Simulation summary

According to r2SCAN+rVV10, GeIBr (F-43m, no. 216) has an enthalpy of formation of -0.42 eV/atom.

At the r2SCAN meta-GGA level, PtGe4S4 (I-4, no. 82) shows an enthalpy of formation of -0.20 eV/atom.

At the r2SCAN meta-GGA level, LiScS2 (R-3m, no. 166) shows a cell volume per atom of 18.0 Å³ per atom.

According to r2SCAN meta-GGA, Ca3MgSi2O8 (P21/c) has a density ρ of 3.33 g/cm^3, a ΔE vs. competing phases of 17 meV per atom and an E_coh of 6.11 eV/atom. Measurements on it find a density of 3.33 g/cm³ (merwinite).

According to HSE06 hybrid DFT, Sr3Sb2O2Te4 (C2/m) has a computed Eg^dir of 1.78 eV.

At the HSE06 hybrid DFT level, BiB3O6 (R3, no. 146) shows a computed Eg^dir of 6.55 eV, a computed Eg^SOC of 5.42 eV, a density ρ of 4.48 g/cm^3 and a ΔE vs. competing phases of 36 meV per atom. In the lab, BiB3O6 (C2) shows a band gap of 4.55 eV (single crystal). In the lab, BiB3O6 (C2) shows a density of 4.9 g/cm³.

According to r2SCAN with independent particles and HSE06's gap, at long wavelengths, β-ZnMoO4 has a zero-frequency birefringence at the independent-particle level of 0.197 and a static refractive index in the independent-particle approximation of 2.38.

At the PBEsol, from the optical spectrum level, Zr3Se4 (Cmmm, no. 65) (wavelength: 633, thickness: 10) shows a free-carrier plasma energy of 4.47 eV.

At the DFT (PBEsol) level, antiperovskite Ti3InC shows a logarithmically averaged phonon energy ħω_log of 21.9 meV and a λ⟨ω²⟩ of 213 meV².

At the r2SCAN meta-GGA level, Ba2LaTaO6 (C2/m, no. 12) shows a density ρ of 7.08 g/cm^3, a ΔE vs. competing phases of -31 meV per atom and an E_coh of 6.68 eV/atom.

According to HSE06 hybrid DFT, LiCdScO3 (Imm2, no. 44) has a cell volume per atom of 11.4 Å³ per atom.

According to r2SCAN meta-GGA, NaLiZnS2 (P3m1, no. 156) has a cell volume per atom of 18.2 Å³ per atom.

According to r2SCAN+rVV10, K3MoH9 (P63/mmc) has a density ρ of 2.08 g/cm^3, a ΔE vs. competing phases of -72 meV per atom and an E_coh of 2.61 eV/atom.

At the HSE06 hybrid DFT level, Mg4ScPS4 (Cmmm, no. 65) shows a computed band gap of 0.98 eV.

At the r2SCAN meta-GGA level, Tl3In3TeS2 (P31m, no. 157) shows a magnetic moment per atom of 0.00 Bohr magnetons per atom.

According to HSE06 with spin-orbit coupling, BaMgBi2 (P21/m) has an energy gap Eg from HSE06 with spin-orbit interaction of 0.21 eV and a HSE06 topologically non-trivial gap of 0.21 eV.

At the r2SCAN meta-GGA level, Li2ZrS3 (C2/c, no. 15) shows a magnetic moment per atom of 0.00 Bohr magnetons per atom.

At the DFT (PBEsol) level, Pd2CuIn (P4/mmm, no. 123) shows a resistivity ρ at 300 K of 6.8 μΩ·cm.

At the r2SCAN meta-GGA level, AgBe3ScS5 (P3m1, no. 156) shows a cell volume per atom of 16.9 Å³ per atom.

According to G0W0 from r2SCAN (with r2SCAN's spin-orbit coupling added), Sr2OsH6 (Fm-3m) has a computed minimum direct band gap (G0W0+SOC) of 4.09 eV and a computed G0W0+SOC direct–fundamental gap difference of 0.11 eV.

At the rev-vdW-DF2 level, Te2Se (C2) shows a cell volume per atom of 30.1 Å³ per atom.

According to r2SCAN meta-GGA, Li2Zn3Mo4N8 (P-3m1, no. 164) has a density ρ of 7.22 g/cm^3, a ΔE vs. competing phases of 21 meV per atom and an E_coh of 4.53 eV/atom.

At the r2SCAN+rVV10 level, KNa4Cl5 (I4/m) shows an enthalpy of formation of -2.15 eV/atom.

At the r2SCAN meta-GGA level, SnWO4 (Ama2, no. 40) shows a cell volume per atom of 13.8 Å³ per atom. In the lab, SnWO4 (Pnna) shows a volume of 13.65 Å³/atom (diffraction).

According to r2SCAN+rVV10, IrNbO2Cl4 (C2/m, no. 12) has a density ρ of 4.64 g/cm^3, a ΔE vs. competing phases of 228 meV per atom and an E_coh of 4.59 eV/atom.

At the DFT (PBEsol) level, Th2Si(P2O7)3 (P-1, no. 2) shows a density ρ of 3.90 g/cm^3.

At the Boltzmann equation in r2SCAN+rVV10 level, LaSeBr (P2_1/c, no. 14) shows a κl,avg (300 K, phonon BTE, r2SCAN) of 1.20 W/mK.

According to r2SCAN meta-GGA, Ru2TiSi (Fm-3m, no. 225) has a cell volume per atom of 13.2 Å³ per atom.

According to Boltzmann equation in PET-OMat, on a structure that the potential relaxed and DFT didn't, Rb2UO4 (I4/mmm, no. 139) (temperature: 300) has a MLIP-BTE fraction of phonon thermal conductivity arising from intermode tunneling at 300 K of 7 %, a 4-phonon scattering normalised by total scattering for heat-transporting modes at 300 K (phonon Boltzmann equation, MLFF) of 18 % and a Λ50 at 300 K (phonon BTE, MLIP) of 6.1 nm.

According to r2SCAN, of the electrons alone, at long wavelengths, KAsF6 (P312, no. 149) has a refractive index anisotropy (Δn) of 0.006 and a refractive index (RI) of 1.338.

According to HSE06 hybrid DFT, Sn2SBr2 (P-3m1, no. 164) has a computed band gap of 1.23 eV.

At the r2SCAN meta-GGA level, LiMgF3 (Pna21) shows a magnetic moment per atom of 0.00 Bohr magnetons per atom.